crystal  symmetry  theory  remark  result  measured
GeC3  P-4m2, tetragonal  GGA-PBEsol  -  shear modulus (Hill average) 230.5 GPa; Young's modulus (Hill average) 539.1 GPa; Poisson's ratio (Hill average) 0.169; longitudinal speed of sound in a polycrystal 10.49 km/s; transverse speed of sound in a polycrystal 6.616 km/s; elastic Debye temperature 1059 K  -
rock salt lead(II) telluride  Fm-3m, cubic  r²SCAN  -  shear modulus (Hill average) 26.23 GPa; Young's modulus (Hill average) 65.07 GPa; elastic constant C11 113.8 GPa; elastic constant C12 5.79 GPa; elastic constant C44 15.43 GPa; Poisson's ratio (Hill average) 0.240  shear modulus 22.6 GPa, Young's modulus 58 GPa, C11 107.95 GPa (altaite, 298 K), C12 7.64 GPa (altaite, 298 K), C44 13.43 GPa (rock salt, 300 K), Poisson's ratio 0.26
Mo4CoGaSe7S  R3m  PET-OMat-S (machine-learned potential)  -  shear modulus (Hill average) 36.93 GPa; Young's modulus (Hill average) 98.66 GPa; highest zone-centre vibration of the computed cell 374.5 cm⁻¹; energy of mixing from Mo4CoGaS8 and Mo4CoGaSe8 in the F-43m structure 37.02 meV/atom; Poisson's ratio (Hill average) 0.336; longitudinal speed of sound in a polycrystal 4.804 km/s  -
Co4PdPt3  Cm, monoclinic  PET-OMat-S (machine-learned potential)  -  shear modulus (Hill average) 69.89 GPa; Young's modulus (Hill average) 186.6 GPa; highest zone-centre vibration of the computed cell 260.2 cm⁻¹; Poisson's ratio (Hill average) 0.335; longitudinal speed of sound in a polycrystal 4.436 km/s; transverse speed of sound in a polycrystal 2.209 km/s  -
rock-salt SnTe  Fm-3m  GGA-PBEsol  -  shear modulus (Hill average) 30.21 GPa; Young's modulus (Hill average) 74.58 GPa; elastic constant C11 135.8 GPa; elastic constant C12 2.29 GPa; elastic constant C44 16.61 GPa; Poisson's ratio (Hill average) 0.234  shear modulus 20.8 GPa (isotropic average of measured elastic constants), Young's modulus 51.2 GPa (ultrasonic pulse echo), C11 109.3 GPa (cubic, 293 K), C12 7.5 GPa (298 K), C44 11.72 GPa (298 K), Poisson's ratio 0.267 (isotropic average of measured elastic constants)
FePdPt3  Cm, monoclinic  EAM (force field)  -  shear modulus (Hill average) 71.70 GPa; Young's modulus (Hill average) 197.9 GPa; highest zone-centre vibration of the computed cell 207.7 cm⁻¹; energy of mixing from FePt4 and FePd4 in the I4/m structure 13.27 meV/atom; Poisson's ratio (Hill average) 0.380; longitudinal speed of sound in a polycrystal 4.582 km/s  -
Li3PSe4 (lithium tetraselenophosphate)  Pmn21, orthorhombic  PET-OMat-S (machine-learned potential)  -  shear modulus (Hill average) 10.79 GPa; Young's modulus (Hill average) 28.35 GPa; Poisson's ratio (Hill average) 0.314; longitudinal speed of sound in a polycrystal 3.510 km/s; transverse speed of sound in a polycrystal 1.829 km/s; elastic Debye temperature 212.2 K  -
SrAgCrTe3  P21/m, monoclinic  PET-OMat-S (machine-learned potential)  -  shear modulus (Hill average) 12.72 GPa; Young's modulus (Hill average) 33.59 GPa; Poisson's ratio (Hill average) 0.321; longitudinal speed of sound in a polycrystal 2.771 km/s; transverse speed of sound in a polycrystal 1.424 km/s; elastic Debye temperature 156.7 K  -
TaW4Ir5  P4/mmm  PET-OMat-S (machine-learned potential)  -  shear modulus (Hill average) 163.9 GPa; Young's modulus (Hill average) 417.9 GPa; elastic constant C11 610.2 GPa; elastic constant C12 98.93 GPa; elastic constant C13 205.2 GPa; elastic constant C33 553.8 GPa  -
Cs2CaClI3  Immm, orthorhombic  SevenNet-l3i5 (machine-learned potential)  -  shear modulus (Hill average) 3.29 GPa; Young's modulus (Hill average) 8.95 GPa; Poisson's ratio (Hill average) 0.360; longitudinal speed of sound in a polycrystal 2.053 km/s; transverse speed of sound in a polycrystal 0.960 km/s; elastic Debye temperature 88.54 K  -
Ba2CN2Br2  C2/m  PET-MAD-S 1.6 (machine-learned potential)  -  shear modulus (Hill average) 11.87 GPa; Young's modulus (Hill average) 31.99 GPa; Poisson's ratio (Hill average) 0.347; longitudinal speed of sound in a polycrystal 3.471 km/s; transverse speed of sound in a polycrystal 1.681 km/s; elastic Debye temperature 188.0 K  -
TiNiCu2  P21/m, monoclinic  SevenNet-0 (machine-learned potential)  doubtful: it relaxed to a cell whose proportions differ from the given one's by over 8%  shear modulus (Hill average) 27.22 GPa; Young's modulus (Hill average) 76.57 GPa; Poisson's ratio (Hill average) 0.406; longitudinal speed of sound in a polycrystal 4.714 km/s; transverse speed of sound in a polycrystal 1.873 km/s; elastic Debye temperature 272.2 K  -
Rh4PdPt3O8  R-3m, rhombohedral  MACE-MPA-0 (machine-learned potential)  -  shear modulus (Hill average) 40.21 GPa; Young's modulus (Hill average) 110.7 GPa; elastic constant C11 164.9 GPa; elastic constant C12 114.1 GPa; elastic constant C13 124.2 GPa; elastic constant C33 391.4 GPa  -
La2Cu2Ga  P4/mbm  SevenNet-l3i5 (machine-learned potential)  -  shear modulus (Hill average) 8.81 GPa; Young's modulus (Hill average) 24.97 GPa; elastic constant C11 55.90 GPa; elastic constant C12 44.11 GPa; elastic constant C13 52.56 GPa; elastic constant C33 60.74 GPa  -
Zr3GeSi  Cmmm, orthorhombic  MACE-MPA-0 (machine-learned potential)  -  shear modulus (Hill average) 91.11 GPa; Young's modulus (Hill average) 219.6 GPa; Poisson's ratio (Hill average) 0.205; longitudinal speed of sound in a polycrystal 6.130 km/s; transverse speed of sound in a polycrystal 3.734 km/s; elastic Debye temperature 459.9 K  -
V9Ir  C2/m, monoclinic  MACE-MPA-0 (machine-learned potential)  -  shear modulus (Hill average) 60.22 GPa; Young's modulus (Hill average) 164.7 GPa; Poisson's ratio (Hill average) 0.368; longitudinal speed of sound in a polycrystal 5.993 km/s; transverse speed of sound in a polycrystal 2.740 km/s; elastic Debye temperature 386.4 K  -
PdPt2Sb2  R-3m  MACE-MPA-0 (machine-learned potential)  -  shear modulus (Hill average) 16.32 GPa; Young's modulus (Hill average) 46.72 GPa; elastic constant C11 125.3 GPa; elastic constant C12 112.8 GPa; elastic constant C13 96.18 GPa; elastic constant C33 168.9 GPa  -
SrYAu2Zn2  C2/m  SevenNet-l3i5 (machine-learned potential)  -  shear modulus (Hill average) 15.90 GPa; Young's modulus (Hill average) 43.16 GPa; elastic constant C11 103.8 GPa; elastic constant C12 67.89 GPa; elastic constant C13 28.05 GPa; elastic constant C33 51.32 GPa  -
Ca3Ag3AsP2  P-6, hexagonal  GGA-PBEsol  -  shear modulus (Hill average) 45.49 GPa; Young's modulus (Hill average) 113.5 GPa; highest zone-centre vibration of the computed cell 260.0 cm⁻¹; energy of mixing from CaAgAs and CaAgP in the P-62m structure 3.667 meV/atom; Poisson's ratio (Hill average) 0.248; longitudinal speed of sound in a polycrystal 4.987 km/s  -
Ir2ZnAl  P4/mmm  MACE-MPA-0 (machine-learned potential)  -  shear modulus (Hill average) 111.9 GPa; Young's modulus (Hill average) 289.2 GPa; elastic constant C11 395.9 GPa; elastic constant C12 136.1 GPa; elastic constant C13 170.3 GPa; elastic constant C33 348.1 GPa  -
Ca3IrIn3Ge2  P-62m, hexagonal  PET-OMAD-S (machine-learned potential)  -  shear modulus (Hill average) 37.63 GPa; Young's modulus (Hill average) 94.45 GPa; elastic constant C11 106.0 GPa; elastic constant C12 29.05 GPa; elastic constant C13 53.18 GPa; elastic constant C33 97.76 GPa  -
Ca2Pd2Bi  C2/c  MACE-MPA-0 (machine-learned potential)  -  shear modulus (Hill average) 18.02 GPa; Young's modulus (Hill average) 48.12 GPa; Poisson's ratio (Hill average) 0.335; longitudinal speed of sound in a polycrystal 3.232 km/s; transverse speed of sound in a polycrystal 1.610 km/s; elastic Debye temperature 186.5 K  -
fluorite-type PtSn2  -  PET-MAD-S 1.6 (machine-learned potential)  -  shear modulus (Hill average) 22.65 GPa; Young's modulus (Hill average) 61.93 GPa; elastic constant C11 122.4 GPa; elastic constant C12 55.49 GPa; elastic constant C44 17.36 GPa; Poisson's ratio (Hill average) 0.367  -
Ta3AgAu  I4mm, tetragonal  SevenNet-l3i5 (machine-learned potential)  -  shear modulus (Hill average) 35.63 GPa; Young's modulus (Hill average) 99.45 GPa; energy of mixing from Ta3Ag2 and Ta3Au2 in the I4/mmm structure 2.689 meV/atom; Poisson's ratio (Hill average) 0.396; longitudinal speed of sound in a polycrystal 3.660 km/s; transverse speed of sound in a polycrystal 1.521 km/s  -